Computed values

| Crystal | Symmetry | System | Method | Remark | Result | expt. |
|---|---|---|---|---|---|---|
| USi2 | I41/amd | - | r2SCAN | - | volume 18.6 Å3/atom | volume 18.14 Å³/atom (diffraction) |
| mixed-valence perovskite CsAuBr₃ | - | - | r2SCAN | - | ρ 5.41 g/cm3; ΔE vs. competing phases -46 meV per atom; cohesive energy per atom 2.66 eV atom⁻¹ | - |
| Li2CaRu3P3 | P4/nmm | element: Ru | PBEsol, harmonic | - | lowest Γ-point optical phonon frequency (PBEsol, negative if imaginary) 29 cm⁻¹; highest Γ-point phonon frequency without LO-TO splitting (PBEsol) 415 cm⁻¹; lowest phonon frequency at cell-doubling q-points (PBEsol, negative if imaginary) 16 cm⁻¹; most negative phonon frequency (PBEsol, 0 if no imaginary modes) 0 cm⁻¹; maximum lattice vibrational frequency at the PBEsol level 415 cm⁻¹; average phonon frequency (PBEsol) 252 cm⁻¹ | - |
| K<sub>5</sub>Na<sub>7</sub>O<sub>6</sub> | P1 | spin-paired calculation | r2SCAN | - | volume 17.4 Å3/atom | - |
| Ag<sub>2</sub>GeS<sub>3</sub> | Cmc2<sub>1</sub> | - | r2SCANh | - | calculated direct band gap 1.82 eV; ρ 4.76 g/cm3; ΔE vs. competing phases -1 meV per atom | smallest direct gap 2.13 eV (powder, UV-vis diffuse reflectance), density 4.82 g/cm³ (orthorhombic, experimental) |
| CeW<sub>4</sub>O<sub>13</sub> | I4/mmm | - | r2SCAN | the magnetic order is undecided | magnetic moment per atom 0.05 μB/atom | - |
| LiScZn<sub>2</sub>Si<sub>2</sub> | P-3m1 | - | PBE | - | formation energy -0.36 eV atom⁻¹ | - |
| CaB<sub>2</sub>O<sub>4</sub> | C2 | - | r2SCAN | - | ρ 2.73 g/cm3; ΔE vs. competing phases 31 meV per atom; cohesive energy per atom 6.59 eV atom⁻¹ | CaB2O4 (calciborite, Pccn): density 2.885 g/cm³ (X-ray density) |
| BaMg<sub>2</sub>Pb<sub>2</sub> | P4/nmm | - | PBE | - | magnetic moment per atom 0.00 μB/atom | - |
| BaBeSi<sub>2</sub>O<sub>6</sub> | P1 | - | HSE06 | - | calculated direct band gap 6.89 eV | - |
| monoclinic Na<sub>3</sub>Fe<sub>2</sub>(PO<sub>4</sub>)<sub>3</sub> | C2/c | transition: Néel | r2SCAN+U fit to orders, Monte Carlo | - | Néel temperature from energy mapping 55 K | - |
| CsLiMoO<sub>4</sub> | F-43m | - | HSE06 | - | volume 21.4 Å3/atom | - |
| Ga<sub>2</sub>AlTe<sub>3</sub> | C2/m | - | r2SCAN+rVV10 | - | ρ 4.94 g/cm3; ΔE vs. competing phases 11 meV per atom; cohesive energy per atom 3.31 eV atom⁻¹ | - |
| Ba2Fe(CN)6 | P-3 | compare: mixture | RPBE against the same mixture | - | ΔE<sub>RPBE</sub> vs. competing-phase mixture 16 meV per atom | - |
| MgMnSe<sub>2</sub> | I-42d | - | r2SCAN+rVV10 | - | formation energy -1.17 eV atom⁻¹ | - |
| MnPd(CN)2 | R-3m | - | r2SCAN | - | ρ 4.73 g/cm3; cohesive energy per atom 5.24 eV atom⁻¹; density of states at the Fermi energy 0.176 per eV per atom | - |
| Li2Mg(CO3)2 | R-3 | - | r2SCAN | - | formation energy -2.09 eV atom⁻¹ | - |
| Na<sub>5</sub>SbS<sub>4</sub> | Cmc2<sub>1</sub> | - | r2SCAN | - | magnetic moment per atom 0.00 μB/atom | - |
| Na5Ni2Sn5As6 | P3m1 | - | the learned potential PET-OMATPES, at its own relaxed structure and not DFT's | - | equilibrium volume predicted by a machine-learned interatomic potential 24.02 Å3/atom; MLIP formation energy (MLIP-relaxed structures) -0.364 eV atom⁻¹; MLIP energy above competing phases (MLIP-relaxed structures) 36 meV per atom | - |
| Sr<sub>2</sub>Co<sub>3</sub>O<sub>8</sub> | P-1 | element: Li | r2SCAN+U | - | mean binding energy of Li in the voids 3.62 eV per atom; mean voltage on filling with Li 3.62 V; swelling on filling with Li 1.9 %; energy above rivals once filled with Li 53 meV per atom; mean voltage of filling it with Li 3.62 V | - |
| LuB<sub>4</sub> | P4/mbm | - | r2SCAN | - | volume 9.8 Å3/atom | - |
| Li<sub>2</sub>FeTe<sub>2</sub> | Ibam | double counting: following, kelvin: 600 | PBEsol+DMFT at 600 K, paramagnetic | - | paramagnetic DFT+DMFT gap 0.5 eV; largest long-lived local moment along one axis in paramagnetic DMFT 3.7 μ_B; largest equal-time local moment along one axis in DMFT 3.76 μ_B | - |
| Cs₂ReSe₄ | Pnma | - | r2SCAN+rVV10 | - | magnetic moment per atom 0.14 μB/atom | - |
| ilmenite MgSnO<sub>3</sub> | - | - | r2SCAN | - | calculated direct band gap 3.74 eV | - |